Simulation summary

1. WNiSi, (001) film, about 10 Å thick (on the ordered crystal's own axes), with Ti for the outermost W: DFT-PBEsol mean distance to the nearest neighbour 2.356 Å, height between the outermost atoms 9.080 Å, distance from a replaced site to the nearest atom of the rest of the film 2.490 Å
2. La2Ni3PtSi4 in P-4m2: HISS density of states within about 0.4 eV of the Fermi level 0.388 states/eV per atom
3. AgSe2NbO7 in Cmcm, #63, Sb(Se), 1/8 substitution: HSE06+D3(BJ) (remark: doubtful: it includes the strain energy of another functional's geometry) substitution energy -0.20 eV
4. Sr3Ta2O8 in R-3m, #166, neutral V(O) (2-fold site), supercell size: 52 atoms: DFT-HSE06 calculated gap between filled and empty levels 2.963 eV
5. SrSiV2O8 in P-3, #147: GW (G0W0@HSE06) calculated band gap 5.64 eV
6. WAlO4 in C2/m, #12, Ta(Al), 1/6 substitution: vdW-DF3-opt2 calculated widest gap near the Fermi level 0.988 eV, calculated gap between filled and empty levels 0.000 eV
7. Hf4AuSnN2 in P-6m2, #187: SevenNet-l3i5 (machine-learned potential) volume 16.6 Å³/atom
8. 4Hc-TaSe2, Bi(Ta) (site 1 of 2), 1/12 substitution: rVV10 density of states within about 0.4 eV of the Fermi level 0.645 states/eV per atom
9. VCo2Si3 (11-20) in R3m, #160, thickness t = 7.5 Å: HISS density of states within about 0.2 eV of the Fermi level 0.314 states/eV per atom
10. Ca4InSb in P4/mmm: MS-PBEl density of states within about 0.2 eV of the Fermi level 0.327 states/eV per atom
11. InAlTe3 in P21/c, #14: DFT-PBEsol electron effective mass 0.62 m_e
12. half-Heusler ThRhSb (110), thickness t = 11.7 Å: TASK ionization potential 3.07 eV
13. Hf5ZrC3N3 in P3m1, #156, neutral V(N) (site 1 of 3), 36-atom supercell, elemental reference states: PET-OMat-S (machine-learned potential) formation energy 3.24 eV
14. Sn2Ge5Si in Pmm2, #25, Ga(Si), 1/4 substitution: DFT-HSE06 calculated gap between filled and empty levels 0.000 eV
15. ZrTiAg, thin (101)-oriented layer, about 10 Å thick, with lithium in place of the outermost silver: DFT-PBEsol mean distance to the nearest neighbour 2.798 Å, height between the outermost atoms 9.240 Å, distance from a replaced site to the nearest atom of the rest of the film 2.831 Å
16. In4SSe2Te3 in Cm, #8, Mg(In) (next to 5 Te), 1/12 substitution: r2SCAN+D3(BJ) density of states within about 0.4 eV of the Fermi level 0.228 states/eV per atom
17. TlCu2BiCl6 in R-3, Pb substituting for Bi, 1 in 4: DFT-r2SCAN lattice constant a 6.949 Å, lattice constant c 21.41 Å, mean distance from the doped site to its 6 nearest neighbours 2.864 Å, change in volume per atom 0.933 %
18. KBr3 in R-3m, #166, Se(Br) (2-fold site), 1/24 substitution: MACE-MPA-0 (machine-learned potential) substitution energy 1.01 eV
19. CSi7 in C2/m, #12: r2SCAN-L calculated band gap 0.00 eV
20. LaC8 (10-11) in P6/mmm, #191, thickness t = 9.5 Å: DFT-HSE06 (remark: doubtful: it includes the strain energy of another functional's geometry) surface energy 1.57 J/m2
21. MgCN2 in Pnma, #62: TASK calculated band gap 5.87 eV
22. La6RhSn2 (10-10) in P-62m, #189, thickness t = 22.0 Å: DFT-HSE06 density of states within about 0.2 eV of the Fermi level 0.763 states/eV per atom
23. CrIn2Se4 in Imma, #74, neutral In(Se) (next to 2 Cr and 2 In), supercell size: 28 atoms: DFT-HSE06 density of states within about 0.4 eV of the Fermi level 0.145 states/eV per atom, spin polarisation near the Fermi level 14.22 %, net spin moment of the cell 14.7 μB, largest spin moment on one atom 3.563 μB
24. Ti3Ta3Ge4 in C2, #5, neutral Ge(Ta) (6-fold site), 30-atom supercell, elemental reference states: N12 (remark: doubtful: it includes the strain energy of another functional's geometry) formation energy 2.72 eV
25. Ti3Zn3N in Fd-3m, #227: GAM density of states within about 0.4 eV of the Fermi level 0.728 states/eV per atom
26. YbZnSn (11-20) in P63mc, #186, thickness t = 9.2 Å: DFT-HSE06 (remark: doubtful: it includes the strain energy of another functional's geometry) surface energy 0.96 J/m2
27. Li2HOCl in P4mm, neutral Li vacancy, 40-atom cell: B3PW91 calculated widest gap near the Fermi level 6.434 eV, calculated gap between filled and empty levels 0.000 eV, net spin moment of the cell 1 μB, largest spin moment on one atom 0.280 μB
28. ZrTi3C2Se2 in P3m1: PET-OMAD-S+D3(BJ) (machine-learned potential) bulk modulus 174 GPa
29. Sc3Au2Cu in P-3m1, Hf substituting for Sc (next to 4 Au and 4 Cu), 5.56% Hf: DFT-PBEsol density of states within about 0.4 eV of the Fermi level 0.845 states/eV per atom
30. Ag2AsSe3 (010) in Imm2, #44, thickness t = 12.0 Å: DFT-HSE06 (remark: doubtful: it includes the strain energy of another functional's geometry) surface energy 0.17 J/m2
31. Ba3Nb4O12 in Im-3m, neutral Ba vacancy, 38-atom cell, from the pure elements: MACE-MPA-0 (machine-learned potential) formation energy 3.25 eV
32. CdZn3S4 in Cm, (010) surface, 9.6 Å film: DFT-HSE06 calculated smallest direct gap 3.344 eV [observed: Cd0.25Zn0.75S (alloy, P63mc): band gap = 3.2 eV (film, optical absorption)]